DFT results

Calculations on Zn(HCO<sub>2</sub>)<sub>2</sub> (space group Imm2, #44) with r²SCAN yield an optical dielectric constant of 2.64, a min ω<sub>opt</sub>(Γ) of -136 cm⁻¹ and a highest phonon frequency at Γ with the non-analytical term correction of 3011 cm⁻¹.

Calculations on NaAcO<sub>2</sub> (space group R-3m, #166) with r²SCAN yield an optical dielectric constant of 3.50, a minimum optical vibrational frequency of 80 cm⁻¹, a highest phonon frequency at Γ with the non-analytical term correction of 483 cm⁻¹ and a frequency of Na vibrating in phase with its periodic images of 144 cm⁻¹.

Calculations on Ag<sub>10</sub>Te<sub>4</sub>Br<sub>3</sub> (space group Cmcm, #63) with r²SCAN yield an optical dielectric constant of 9.57, a minimum optical vibrational frequency of 4 cm⁻¹, a highest phonon frequency at Γ with the non-analytical term correction of 178 cm⁻¹ and a frequency of Ag vibrating in phase with its periodic images of 85 cm⁻¹.

Calculations on Na<sub>2</sub>HfF<sub>6</sub> (space group P-31m, #162) with r²SCAN yield an optical dielectric constant of 2.00, a min ω<sub>opt</sub>(Γ) of 83 cm⁻¹ and a highest phonon frequency at Γ with the non-analytical term correction of 589 cm⁻¹.

With r²SCAN, we obtain for CaTiO<sub>3</sub> (space group R3c, #161) an optical dielectric constant of 5.22, a min ω<sub>opt</sub>(Γ) of 108 cm⁻¹ and a highest phonon frequency at Γ with the non-analytical term correction of 831 cm⁻¹. In the lab, CaTiO3 (Pnma) shows an electronic permittivity of 5.7 (single crystal, infrared reflectivity fit).

With r²SCAN, we obtain for CdThSe<sub>3</sub> (space group Cmcm, #63) an optical dielectric constant of 8.89, a min ω<sub>opt</sub>(Γ) of 14 cm⁻¹ and a highest phonon frequency of 235 cm⁻¹.

With r²SCAN, we obtain for ScAlO3 (space group R3m) an optical dielectric constant of 3.76, a min ω<sub>opt</sub>(Γ) of 212 cm⁻¹ and a highest phonon frequency at Γ with the non-analytical term correction of 797 cm⁻¹.

With r²SCAN, we obtain for CoAlV<sub>2</sub>O<sub>8</sub> (space group Cm, #8) an optical dielectric constant of 6.72, a min ω<sub>opt</sub>(Γ) of 139 cm⁻¹, a highest phonon frequency at Γ with the non-analytical term correction of 1032 cm⁻¹, a lowest IR-active phonon frequency of 139 cm⁻¹ and a zero-frequency birefringence of 2.40.

Calculations on Li<sub>3</sub>AlF<sub>6</sub> (space group R-3c, #167) with r²SCAN yield an optical dielectric constant of 1.75.

Calculations on Sr<sub>2</sub>OF<sub>2</sub> (space group P3m1, #156) with r²SCAN yield an optical dielectric constant of 2.75, a min ω<sub>opt</sub>(Γ) of 109 cm⁻¹, a highest phonon frequency at Γ with the non-analytical term correction of 466 cm⁻¹ and an average polar-mode frequency ⟨ω⟩ of 185 cm⁻¹.

Calculations on SnTa<sub>2</sub>O<sub>6</sub> (space group C2/c, #15) with r²SCAN yield an optical dielectric constant of 5.58, a min ω<sub>opt</sub>(Γ) of 56 cm⁻¹ and a highest phonon frequency at Γ with the non-analytical term correction of 922 cm⁻¹.

With r²SCAN, we obtain for Ti2O3S (space group C2) an optical dielectric constant of 7.13, a minimum optical vibrational frequency of 29 cm⁻¹, a highest phonon frequency at Γ with the non-analytical term correction of 1030 cm⁻¹, a maximum principal value of the titanium Born effective charge tensor of 8.56 e and a refractive index for light polarised along the slowest principal axis of 2.94.

Calculations on MoO<sub>3</sub> (space group Cmcm, #63) with r²SCAN yield an optical dielectric constant of 5.19. In experiments on MoO3 (Pnma), the electronic permittivity is 5.31.

Calculations on HgZn<sub>2</sub>S<sub>3</sub> (space group Cmc2<sub>1</sub>, #36) with r²SCAN yield an optical dielectric constant of 6.25.

Calculations on ordered W<sub>0.5</sub>Mo<sub>0.5</sub>O<sub>3</sub> (space group R3, #146) with r²SCAN yield an optical dielectric constant of 5.55.

Calculations on CoTaO4 (space group No. 109) with r²SCAN yield an optical dielectric constant of 7.23, a minimum optical vibrational frequency of 121 cm⁻¹, a highest phonon frequency at Γ with the non-analytical term correction of 867 cm⁻¹, a refractive index for light polarised along the slowest principal axis of 2.72 and a maximum principal value of the tantalum Born effective charge tensor of 7.91 e.

Calculations on LiNbWO<sub>6</sub> (space group R3, #146) with r²SCAN yield an optical dielectric constant of 5.13, a min ω<sub>opt</sub>(Γ) of 127 cm⁻¹, a highest phonon frequency at Γ with the non-analytical term correction of 985 cm⁻¹ and an average polar-mode frequency ⟨ω⟩ of 168 cm⁻¹.

Calculations on NaSnP (space group R3m) with r²SCAN yield an optical dielectric constant of 8.99.

Calculations on KNaTe (space group Pnma) with r²SCAN yield an optical dielectric constant of 4.00.

With r²SCAN, we obtain for Ag<sub>2</sub>GaBSe<sub>4</sub> (space group Pc, #7) an optical dielectric constant of 7.86.

Calculations on LiCdVO<sub>4</sub> (space group Cmcm, #63) with r²SCAN yield an optical dielectric constant of 3.82, a min ω<sub>opt</sub>(Γ) of 98 cm⁻¹ and a highest phonon frequency at Γ with the non-analytical term correction of 938 cm⁻¹.

Calculations on lithium azide (LiN3) (space group C2/m) with HSE yield an optical dielectric constant of 2.69, a min ω<sub>opt</sub>(Γ) of 102 cm⁻¹ and a highest phonon frequency at Γ with the non-analytical term correction of 2357 cm⁻¹.

Calculations on Ruddlesden-Popper Ba<sub>2</sub>SnO<sub>4</sub> with r²SCAN yield an optical dielectric constant of 3.99, a min ω<sub>opt</sub>(Γ) of 91 cm⁻¹, a highest phonon frequency at Γ with the non-analytical term correction of 664 cm⁻¹ and an average polar-mode frequency ⟨ω⟩ of 161 cm⁻¹.

Calculations on ZnSb<sub>2</sub> (space group P4<sub>3</sub>2<sub>1</sub>2, #96) with r²SCAN yield an optical dielectric constant of 23.81.